DFT results

ZrNb₃O₈ (space group Cmmm, #65), (010)-plane biaxial strain: +3.6% by r²SCAN -> volume 11 Å³ per atom
Sn₃GaHf₅ (space group P6₃/mcm, #193) by GGA-PBEsol -> volume 20 Å³ per atom
Tl6Sb5Bi (space group P-4m2), -3% uniaxial strain along [100] by GGA-PBE -> volume 39 Å³ per atom
Sn₃Cu₆Ag₆Sb (space group Pmm2, #25) by MACE-MPA-0 (machine-learned potential) -> volume 17 Å³ per atom
PbZrBa₂O₆ (space group P4/mmm, #123), at 2.5 GPa by GGA-PBEsol -> volume 15 Å³ per atom
zinc-blende AlP (space group F-43m), +1.5% uniaxial strain along [001] by LAK -> volume 21 Å³ per atom
ordered Mg₀.₆Zn₀.₄O (space group R3̄m, #166) by r2SCAN+rVV10 -> volume 9 Å³ per atom
ordered Ta₀.₂₅Nb₀.₇₅C (space group Cmmm, #65), (001)-plane biaxial strain: -2% by MACE-MPA-0 (machine-learned potential) -> volume 11 Å³ per atom
AsF₅ (arsenic pentafluoride) (space group I4/m, #87), (001)-plane biaxial strain: -0.8% by PBE+D3 (remark: doubtful: it relaxed to a cell whose proportions differ from the given one's by over 8%) -> volume 12 Å³ per atom [lab value: unstrained AsF5 (P63/mmc): volume = 15.42 Å³/atom (diffraction)]
HfPtSi (space group Pnma) by PET-OMAD-S (machine-learned potential) -> volume 16 Å³ per atom [lab value: volume = 15.91 Å³/atom (diffraction)]
Cu6SeO5 (space group Cm) by GGA-PBEsol -> volume 12 Å³ per atom
Sr2TiFeO6 (space group Fm-3m) by r²SCAN (remark: doubtful: the run may have ended in a false, metastable or unconverged electronic or spin state) -> volume 11 Å³ per atom
Co₆MoTa (space group P6̄m2, #187) by GGA-PBE -> volume 12 Å³ per atom
full-Heusler Ru₂TaAl by GGA-PBEsol -> volume 14 Å³ per atom
kochkarite (Bi₄PbTe₇) (space group P3̄m1, #164) by GFN1-xTB (tight binding) -> volume 30 Å³ per atom
In2NP (space group R3m) by GGA-PBE -> volume 21 Å³ per atom
MgTiO₃ (magnesium metatitanate) (space group R3m, #160) by MACE-MPA-0 (machine-learned potential) -> volume 12 Å³ per atom [lab value: MgTiO3 (R-3): volume = 10.25 Å³/atom (diffraction)]
KIn2CP (space group P4mm) by MACE-MPA-0 (machine-learned potential) -> volume 27 Å³ per atom
ZnCaO₂ (space group P3m1, #156), (0001)-plane biaxial strain: +2% by GGA-PBEsol -> volume 12 Å³ per atom
hercynite (iron(II) aluminate) by GGA-PBEsol -> volume 10 Å³ per atom [lab value: volume = 9.69 Å³/atom (diffraction)]
ordered Sn₀.₁₂₅Si₀.₃₇₅Ge₀.₅ (space group Pmm2, #25), (001)-plane biaxial strain: -3% by PET-OMat-S (machine-learned potential) -> volume 23 Å³ per atom
Sn₃Ni₃Sb (space group Cm, #8), (100)-plane biaxial strain: +1% by vdW-DF-C09 -> volume 18 Å³ per atom
Sn₂CSi (space group P3m1, #156) by GGA-PBE -> volume 22 Å³ per atom
Ga₃Au₃Hf₂ (space group Amm2, #38), -1.6% [001] uniaxial strain by MACE-MPA-0 (machine-learned potential) -> volume 18 Å³ per atom
strontium dicarbide-II, -3% [001] uniaxial strain by DFT-LDA -> volume 18 Å³ per atom [lab value: unstrained SrC2 (C2/c): volume = 19.25 Å³/atom (diffraction)]
Co₃Nb₃Ge₂Si (space group P6̄, #174) by GGA-PBEsol -> volume 14 Å³ per atom
TiSi (titanium monosilicide) (space group Cmmm, #65) by DFT-LDA -> volume 14 Å³ per atom
Ga3AsP2O12 (space group C2), +0.8% biaxial strain in the (100) plane by GGA-PBEsol -> volume 13 Å³ per atom
Lu (space group P63/mmc) by GGA-PBE -> volume 29 Å³ per atom [lab value: volume = 29.50 Å³/atom (diffraction)]
Ba2AlTaO6 (space group P4/mmm), -2% biaxial strain in the (100) plane by GGA-PBEsol -> volume 12 Å³ per atom
Ga₃Pt₅ (space group Cmmm, #65), at 5 GPa by PET-MAD-S 1.6 (machine-learned potential) -> volume 15 Å³ per atom [lab value: Ga3Pt5 (Cmmm) at ambient pressure: volume = 14.74 Å³/atom (diffraction)]
SnHfO3 (space group R-3), -1.5% biaxial strain in the (0001) plane by r2SCAN+rVV10 -> volume 17 Å³ per atom